Computed values

* Li2Ga (Cmcm): r²SCAN formation enthalpy -0.3 eV/atom; vs expt.: formation enthalpy -73.8 kJ/mol, or -0.255 eV per atom (by direct reaction calorimetry)
* ordered In0.25Al0.75N (P6_3mc): HSE06 formation enthalpy -1.1 eV/atom